DFT results

[DFT-r2SCAN] monoclinic Cd5PbS3Se3 [Cm, monoclinic] (remark: doubtful: it includes the strain energy of another functional's geometry): formation enthalpy = -0.70 eV atom⁻¹
[SCAN] Hf3W3Ti2C4 [P3m1]: DOS within ~0.4 eV of E_F = 0.674 states/eV per atom
[PET-OMAD-S (machine-learned potential)] rhombohedral Sc2PbB2O7 [R32, rhombohedral], [0001] axis strained uniaxially by +1%: average volume per atom = 16.6 Å³/atom
[DFT-PBE] orthorhombic ordered Sn0.25Ge0.5Si0.25O2 [Cmm2, orthorhombic], +2% equibiaxial strain in (001): average volume per atom = 10.3 Å³/atom
[DFT-PBEsol] Hf2CS MAX phase [P63/mmc]: average volume per atom = 14.6 Å³/atom
[DFT-PBEsol] ordered GaSe0.75S0.25, sheet, strained +0.5% along both in-plane axes: energy difference ΔE with respect to the unstrained lattice = 0.296 meV atom⁻¹, mean in-plane 2D stress (positive = tensile) = 0.478 N/m
[SevenNet-0+D3(BJ) (machine-learned potential)] rhombohedral ordered LaGa0.5Al0.5O3 [R-3, rhombohedral]: Voigt–Reuss–Hill shear modulus = 55.95 GPa, E_VRH = 151.4 GPa, Hill-averaged Poisson ratio = 0.353, polycrystalline longitudinal elastic wave velocity v_l = 5.995 km/s, v_t (polycrystal) = 2.858 km/s, Debye temperature derived from elastic moduli = 425.1 K
[mBJ] ZnPtO3 [Cmcm], at 6 GPa: computed E_g = 2.30 eV
[revPBE] ordered FeS0.5Te0.5, sheet (remark: doubtful: a missing or small moment may come from starting with too little spin, or none): E_vac − E_F = 4.19 eV
[DFT-PBEsol] MgCuO2 [P-6m2], -1% biaxial strain in the (0001) plane: DOS within ~0.2 eV of E_F = 0.449 states/eV per atom, average Fermi velocity = 3.003 10⁵ m/s, energy difference ΔE with respect to the unstrained lattice = 2.066 meV atom⁻¹
[DFT-PBEsol] HfSiCSn [Pmm2]: calculated density = 7.827 g cm⁻³, nearest-neighbor distance averaged over all atoms = 2.163 angstrom, unit-cell parameter a = 3.025 angstrom, cell parameter along the b axis = 3.199 angstrom, lattice parameter c = 7.395 angstrom, average Hf-site bond length (2 nearest neighbors) = 2.783 angstrom
[DFT-PBE] tetragonal ZrCo2Si2 [I4/mmm, tetragonal], -1% equibiaxial strain in (110): DOS within ~0.2 eV of E_F = 0.530 states/eV per atom, energy difference ΔE with respect to the unstrained lattice = 3.494 meV atom⁻¹, average in-plane normal stress (+ tensile, − compressive) = -4.138 GPa
[DFT-PBEsol] VHfSe2Te2, sheet, using the HfTaSe2Te2 cell parameters (remark: doubtful): E_vac − E_F = 4.90 eV
[PBE0@PBE] hexagonal ReBa3H7 [P63/mmc, hexagonal], using the Sr3ReH7 cell parameters: computed direct band gap = 2.188 eV
[AM05] ThCr2Si2-type Co2LaP2, ferromagnetic: average volume per atom = 15.3 Å³/atom
[rVV10] Mo2SSeTe2 [Cm], +6.75% shear strain between [100] and [010]: orientationally averaged effective hole mass (harmonic average) = 1.411 m_e, energy difference ΔE with respect to the unstrained lattice = 5.137 meV atom⁻¹, shear stress component = 0.939 GPa
[PET-MAD-S 1.6 (machine-learned potential)] trigonal Mo2Ti4CN [P-3m1, trigonal], under 4 GPa: average volume per atom = 13.0 Å³/atom
[DFT-PBEsol] rhombohedral ordered GaP0.25As0.5Sb0.25 [R3m, rhombohedral]: average volume per atom = 23.4 Å³/atom
[PBE+U] tetragonal InNi2Eu2 [P4/mbm, tetragonal]: formation enthalpy = -0.18 eV atom⁻¹
[GFN1-xTB (tight binding)] hexagonal NbMoSe4 [P-6m2, hexagonal], under 8 GPa: average volume per atom = 16.8 Å³/atom
[PBE+D3(BJ)] hexagonal InAu2 [P63/mmc, hexagonal]: DOS within ~0.2 eV of E_F = 0.264 states/eV per atom
[DFT-PBE] cubic PbCsI3 [Pm-3m, cubic], under 2 GPa: average volume per atom = 46.8 Å³/atom [measured: PbCsI3 (Pnma) at ambient pressure: volume 44.51 Å³/atom (295 K, diffraction)]
[DFT (LDA)] trigonal MoVS2Te2 [P3m1, trigonal] (remark: doubtful: it includes the strain energy of another functional's geometry): formation enthalpy = -0.66 eV atom⁻¹
[DFT (LDA)] rhombohedral Al4NiCo [R-3m, rhombohedral]: DOS within ~0.2 eV of E_F = 0.538 states/eV per atom